Simulation summary

Calculations on Ag4BaN2 (space group I4_1/amd) with DFT (PBE) yield a density of 7.186 g/cm³, a mean distance to the nearest neighbour of 2.290 Å, a lattice constant a of 4.103 Å, a lattice constant c of 32.77 Å and a mean distance from the Ag site to its first shell of neighbours of 2.508 Å.
Calculations on W2MoO9 (space group Cmmm) (-4.5% biaxial strain in the (001) plane, other dimensions held) with HSE06@PBE yield a computed band gap of 1.90 eV.
Calculations on CoCuAl5 (space group Cm) (uniaxially strained by +1.2% along [010]) with DFT (r2SCAN) yield a density of states within about 0.2 eV of the Fermi level of 0.327 states/eV per atom, an energy relative to the unstrained cell of 1.368 meV/atom and a uniaxial stress, positive in tension of 2.645 GPa.
Experiment gives Ge (P63/mmc) a highest zone-centre phonon of 299 cm⁻¹ (4-layer polytype, powder, Raman). Calculations on hexagonal-diamond Ge (space group P63/mmc) with DFT (r2SCAN) (remark: without LO-TO splitting) yield a top optical phonon of 299 cm⁻¹.
Calculations on a 2D slab of ordered ZrS1.25Se0.75 with RPBE yield an electron affinity of 5.16 eV.
With DFT-LDA, we obtain for B2AsSb (space group P-4m2) a volume of 15.4 Å³ per atom.
With MACE-MPA-0 (machine-learned potential), we obtain for wurtzite GeC an energy relative to the Cm structure of -287.3 meV/atom.
Calculations on purple plague (AuAl2) (space group Fm-3m) with DFT (PBEsol) yield a bulk modulus of 115 GPa.
Calculations on ordered Ge0.5Si0.5O2 (space group C2) (uniaxially strained by -0.75% along [100]) with DFT (PBE) yield a lattice constant a of 8.974 Å, a lattice constant b of 5.052 Å, a lattice constant c of 9.071 Å, a density of 2.871 g/cm³, a mean distance to the nearest neighbour of 1.677 Å and a shortest distance from Si to its first shell of neighbours of 1.644 Å.
With DFT (PBEsol), we obtain for MgGeN2 (space group P3m1) (remark: without LO-TO splitting) a top optical phonon of 817 cm⁻¹.
With DFT (PBEsol), we obtain for CoNi2Al (space group R-3m) a volume of 11.2 Å³ per atom.
With DFT (PBE), we obtain for KLiSe (space group P4/nmm) (uniaxially strained by +1.6% along [100]) an energy relative to the unstrained cell of 0.781 meV/atom and a uniaxial stress, positive in tension of 0.633 GPa.
With HSEsol, we obtain for ordered CuSnAs0.25P0.75 (space group P-43m) a computed band gap of 0.00 eV.
Calculations on SrTiO3 (space group R3m) with DFT (PBEsol) (remark: doubtful) yield a hole mass (harmonic mean over directions) of 1.121 m_e.
With DFT (PBEsol), we obtain for ordered In0.375Ga0.25Al0.375P (space group Cm) (ε_biax = +1.5% in the (001) plane) a hole mass (harmonic mean over directions) of 0.232 m_e, an energy relative to the unstrained cell of 4.664 meV/atom and a mean in-plane stress, positive in tension of 2.268 GPa.
Experiment gives unstrained GaPO4 (P3121) a band gap of 7.1 eV. With HSE06@PBE, we obtain for alpha-GaPO4 (space group P3121) (+1.5% biaxial strain in the (0001) plane) a computed smallest direct gap of 6.388 eV.